O3-NaCrO2 [R-3m] was studied in r²SCAN+U, where its bulk modulus K equals 137 GPa.

Within DFT-HSE06, BaNb2O3(PO4)2 [R-3c] is found to have a calculated minimum direct band gap of 4.09 eV, a volumetric mass density of 4.13 g/cm³ and a formation energy with respect to competing phases of -4 meV/atom. In experiments on BaNb2O3(PO4)2 (R-3m), the band gap is 3.55 eV (powder, UV/Vis spectroscopy).

Au3Al [Pmmn] was studied in DFT-r2SCAN, where its formation energy from the elements equals -0.2 eV/atom.

Within r²SCAN+rVV10, the (011) face of KTbZnTe$_3$ (potassium terbium zinc telluride) [Cmcm] is found to have a surface energy per unit area of 0.4 J/m^2.

Within r²SCAN+rVV10, at 300 K with vibrations, pilsenite (Bi4Te3) [R-3m] is found to have a r2SCAN volume at 300 K including vibrational effects of 35.07 Å^3/atom. Experiment gives it a volume of 34.22 Å³/atom (diffraction).

orthorhombic PdS2 [Pbca] was studied in r²SCAN+rVV10, where its elastic shear modulus equals 27 GPa and its elastic modulus (E) equals 69 GPa.

Within DFT-r2SCAN, MnAu4 [I4/m] is found to have a volumetric mass density of 16.42 g/cm³, a formation energy with respect to competing phases of -11 meV/atom, a cohesive energy of 3.58 eV/atom and a DOS at E$_F$ of 0.29 per eV per atom. In the lab, it shows a density of 16.7 g/cm³ (ordered tetragonal).

Within DFT-r2SCAN, the (110) face of Ti$_6$In$_2$O (titanium indium oxide) [C2/m] is found to have a work function of 4.3 eV.

chalcopyrite CdSiAs$_2$ [I$\bar{4}$2d] was studied in r²SCAN+rVV10, where its max. principal κ$_L$ (300 K, BTE, r2SCAN) equals 7.89 W/m-K.

Within r²SCAN+rVV10, the (10$\bar{1}$0) face of CsAlF$_4$ (cesium aluminum fluoride) [P$\bar{6}$2m] is found to have an ionization potential (IP) of 7.3 eV.

The (10$\bar{1}$2) face of InSn$_2$Te$_3$ (indium tin telluride) [P$\bar{3}$m1] was studied in r²SCAN+rVV10, where its work function equals 4.4 eV.

The (110) surface of AgCd2InSe4 [I-42m] was studied in r²SCAN+rVV10, where its surface energy per unit area equals 0.5 J/m^2.

HgAg$_2$GeSeS$_3$ [Cm] was studied in DFT-r2SCAN, where its formation energy from the elements equals -0.3 eV/atom.

Within DFT-r2SCAN, Rb$_2$TeF$_7$ [C2/c] is found to have a volumetric mass density of 4.18 g/cm³, a formation energy with respect to competing phases of 43 meV/atom and a cohesive energy of 3.50 eV/atom.

Ca$_2$Cu$_6$As$_5$ (calcium copper arsenide) [C2/m] was studied in DFT-r2SCAN, where its formation energy from the elements equals -0.4 eV/atom.

Rb2Sn3O7 [Pnma] was studied in DFT-HSE06, where its net magnetic moment μ equals 0.0 μ_B/atom.

Within DFT-r2SCAN, the (001) face of intermetallic Ni$_3$Pd$_4$ [C2/m] is found to have a surface energy per unit area of 1.9 J/m^2.

BeHgSi$_2$N$_4$ [I$\bar{4}$] was studied in DFT-HSE06, where its calculated minimum direct band gap equals 3.94 eV.

The (10-10) surface of Sc7NCl12 [R-3] was studied in DFT-r2SCAN, where its work function equals 4.1 eV.

Within DFT-PBEsol, the (001) face of Sr$_2$NbO$_4$ (strontium niobium oxide) [I4/mmm] is found to have a surface energy per unit area of 0.8 J/m^2.

Within r²SCAN+rVV10, the (100) face of BiTlP$_2$Se$_6$ [P2$_1$/c] is found to have a surface energy per unit area of 0.3 J/m^2.

Within DFT-r2SCAN, Cr$_2$Ca$_3$Si$_4$O$_{14}$ [C2/c] is found to have a 1/α at 30.4 nm (TDDFT) of 16.4 nm, a 1/α at 58.4 nm (TDDFT) of 7.4 nm, a reflectance at a wavelength of 30.4 nm from time-dependent density functional theory of 1.6 % and a reflectance at a wavelength of 58.4 nm from time-dependent density functional theory of 10.2 %.

Within PBE0, of the electrons alone, at long wavelengths, Sc$_2$Ti$_2$O$_7$ (scandium titanium oxide) [C2/m] is found to have a birefringence of 0.089 and a refractive index (RI) of 1.980.

Cu3TiSe4 [P-43m] was studied in DFT-r2SCAN, where its volume per atom equals 22 Å^3/atom.